1. SnO2 (space group P3221): DFT-r2SCAN calculated bandgap 2.4 eV; vs expt.: SnO2 (tetragonal): band gap = 3.6 eV (bulk value)
2. cubic perovskite LaScO3 (space group Pm-3m): MACE-MPA-0 (machine-learned potential) E − E(P3m1) 2.49 meV atom⁻¹
3. Sc5InN6 (space group C2/m): PET-OMAD-S (machine-learned potential) Voigt–Reuss–Hill shear modulus 135.5 GPa, E_Hill 330.9 GPa, VRH Poisson's ratio 0.221, polycrystalline P-wave velocity 8.568 km s⁻¹, transverse elastic wave velocity in the polycrystal 5.128 km s⁻¹, ΘD (elastic) 751.1 K
4. In3GaZn2O8 (space group R-3m, No. 166), biaxially strained by +2.4% in the (0001) plane: DFT-r2SCAN unit-cell parameter a 6.401 Å, lattice parameter c 14.84 Å, density 6.367 g/cc, average nearest-neighbour interatomic distance 2.057 Å, distance from zinc to the closest atom in its first coordination shell 1.964 Å, maximum first-shell Zn–neighbour separation r_max 2.087 Å
5. AlGaIn2P4 (space group P-4m2, No. 115), biaxially strained by +0.5% in the (001) plane: PET-OMat-S (machine-learned potential) total energy per atom referenced to zero strain 0.378 meV atom⁻¹, ⟨σ∥⟩ (tension positive) 0.514 GPa
6. ScTaO4 (space group P-4m2), at 3 GPa: DFT-PBEsol (V − V0)/V0 -1.473 %
7. ordered Mg0.75Zn0.25O (space group Pm-3m, No. 221), -4.5% axial strain in the [111] direction: DFT-PBE unit-cell parameter a 4.238 Å, density 4.423 g/cc, average nearest-neighbour interatomic distance 2.119 Å, distance from magnesium to the closest atom in its first coordination shell 2.119 Å, maximum first-shell Mg–neighbour separation r_max 2.119 Å, mean ε_trans 0.970 %
8. ZrS (zirconium monosulfide) (space group P4/nmm, No. 129), biaxially strained by -2.25% in the (001) plane: SevenNet-l3i5 (machine-learned potential) total energy per atom referenced to zero strain 15.87 meV atom⁻¹, ⟨σ∥⟩ (tension positive) -6.457 GPa
9. AgLi3 (space group I4/mmm, No. 139): DFT-PBEsol near-Fermi-level density of states (DOS, window half-width ≈ 0.2 eV) 0.379 states/eV per atom, mean Fermi speed 7.732 10⁵ m/s, Voigt–Reuss–Hill shear modulus 10.44 GPa, E_Hill 27.92 GPa, E − E(P63/mmc) -5.85 meV atom⁻¹, VRH Poisson's ratio 0.337
10. SbGa4PAs4 (space group Cm, No. 8): rSCAN orientationally averaged effective hole mass (harmonic average) 0.549 m₀
11. Zn4Mg3O7 (space group R3m, No. 160), R3m site ordering, fraction of unlike pairs = 14%: MACE-MPA-0 (machine-learned potential) E − E(R3m order, 29% unlike pairs) 3.278 meV atom⁻¹
12. ordered ZnS0.5Te0.5 (space group R3m, No. 160), +2.25% axial strain in the [0001] direction: Stillinger-Weber (force field) (remark: without LO-TO splitting) top zone-centre optical mode 416 cm-1
13. SnCs2BrClI4 (space group I4mm, No. 107), +3% equibiaxial strain in (001), other strain components zero: DFT-r2SCAN (remark: doubtful) orientationally averaged effective hole mass (harmonic average) 0.983 m₀
14. NbLi7O6 (space group R3, No. 146), biaxially strained by -2% in the (0001) plane: DFT-PBEsol (0001) out-of-plane strain 1.466 %
15. rock-salt lead monoselenide: DFT-PBEsol formation enthalpy -0.5 eV atom⁻¹; vs expt.: formation enthalpy = -100 kJ/mol (cubic, 298 K)
16. CoMgSrF6 (space group P-31c, No. 163): PBE+U largest atomic spin magnetic moment 2.790 μ_B
17. TaNbCo4 (space group F-43m), no spin: DFT-PBEsol near-Fermi-level density of states (DOS, window half-width ≈ 0.2 eV) 1.539 states/eV per atom, energy relative to the ferromagnetically initialized state 0.00 meV per Co atom
18. BaGaGeH (space group P3m1), +4.5% biaxial strain in the (11-20) plane: WC atomic volume 22 Å3/atom
19. Ru2Co2Zn2SiGe (space group P-4m2), +2.25% shear strain between [100] and [001]: revPBE calculated bandgap 0.0 eV
20. B2 AlIr (space group Pm-3m): optB88-vdW atomic volume 14 Å3/atom
21. ordered Cd0.5Hg0.5Te (space group R3m, No. 160): PET-OMat-S (machine-learned potential) atomic volume 37 Å3/atom
22. ZnBeCd3SeTe4 (space group C222, No. 21): PET-OMat-S (machine-learned potential) formation enthalpy -0.5 eV atom⁻¹
23. NiCoGe2 (space group Pmc21, No. 26): RPBE calculated bandgap 0.0 eV
24. BN (space group P-6m2), +3% biaxial strain in the (0001) plane: vdW-DF lowest Γ-point phonon frequency excluding acoustic modes (imaginary reported as negative) 44.39 cm-1
25. SnGe5 (space group Imm2, No. 44), biaxially strained by +0.8% in the (100) plane: DFT-PBEsol maximum first-shell Ge–neighbour separation r_max 2.656 Å, (100) out-of-plane strain -0.439 %
26. W2Co (space group Fmmm): PET-OMat-S (machine-learned potential) formation enthalpy 0.1 eV atom⁻¹
27. ordered Si0.5Sn0.5 (space group R-3m, No. 166): SevenNet-l3i5 (machine-learned potential) atomic volume 27 Å3/atom
28. ordered In0.5Al1.5O3 (space group R3, No. 146), +2.4% equibiaxial strain in (0001), other strain components zero: DFT-PBE calculated lowest direct bandgap 3.390 eV
29. AlInCdSe4, 2D sheet, constrained to the CdInAlS4 lattice: TPSS (remark: doubtful) ionization energy 4.6 eV
30. ordered Hg0.5Zn0.5S (space group P3m1, No. 156), biaxially strained by -1% in the (11-20) plane: DFT-PBEsol (11-20) out-of-plane strain 1.122 %
31. In2TlP3 (space group P3m1, No. 156), ε = +4.5% along [1-100], all other strain components zero: DFT-PBEsol average nearest-neighbour interatomic distance 2.580 Å, distance from phosphorus to the closest atom in its first coordination shell 2.564 Å, maximum first-shell P–neighbour separation r_max 2.642 Å
32. NiSi (nickel monosilicide) (space group Fm-3m, No. 225): DFT-PBEsol atomic volume 13 Å3/atom; vs expt.: NiSi (Pnma): volume = 12.15 Å³/atom (diffraction)